Compound	Space group	Method	Enthalpy of formation [eV per atom]	experiment
W35C36	Cm	r²SCAN	-0.05	-
SnO2	Fd-3m	r²SCAN	-1.60	SnO2 (P42/mnm): formation enthalpy -577.6 kJ/mol (298 K)
PbCu16In8B7Se31Br	P1	r2SCANh	-0.39	-
Ta5Ir31Pd4	P-6m2	r²SCAN	-0.32	-
KCr2Te4	P21/m	r2SCAN+rVV10	-0.64	-
CaPd9Hg2	R-3m	r²SCAN	-0.19	-
GaI	Cmcm	HSE06+D3	-0.34	-
PtGe	P2_13	r²SCAN	-0.27	PtGe (Pnma): formation enthalpy -90.79 kJ/mol (direct synthesis calorimetry)
Co5Ga	P4/mmm	r²SCAN	-0.03	-
Y2Fe3Co	R-3m	r²SCAN	-0.05	-
ScNiAl	Imma	r²SCAN	-0.62	-
Ca6VMo5O24	P-1	r2SCAN+U	-2.64	-
La2IrO6	P2_1/c	r²SCAN	-2.48	-
MgIn2Te4	I-4	r2SCAN+rVV10	-0.61	-
CuBe2GaTe4	Pmn21	r2SCAN+rVV10	-0.37	-
AgCuGeS3	Cc	r2SCAN+rVV10	-0.34	-
Ba2ZrNbO6	R-3	r²SCAN	-3.26	-
Zn2NiO4	Cmmm	r²SCAN	-1.18	-
TlTaO3	Fd-3m	HSE	-2.31	-
BiTh2O2	I4/mmm	r²SCAN	-2.83	-
Zn3OsW4O16	P2/c	r2SCAN+U	-1.92	-
Nb10ZnAl4	P2/m	r²SCAN	-0.30	-
Sb2O3	P2_1/c	r²SCAN	-1.39	Sb2O3 (phase not stated): formation enthalpy -708.8 kJ/mol, or -1.469 eV/atom (298 K)
V4GaC3	P6_3/mmc	r²SCAN	-0.60	-
La7O8Te2	I4mm	r2SCAN+D4	-3.36	-
Li16Ni4CrO4(PO4)7	P1	r2SCAN+U	-2.38	-
CsTbMnS3	Cmcm	r2SCAN+rVV10	-1.84	-
Hf3Os4Sn	P4/mmm	r²SCAN	-0.56	-
AgIrS2	R-3m	HSE	-0.47	-
PrCu16Zn7AlGe7S32	P1	B3LYP	-0.67	-
ordered Sr0.4Ca0.6F2	R-3m	r²SCAN	-4.24	-
(SF6)(F2)	Cmcm	r2SCAN+rVV10	-1.53	-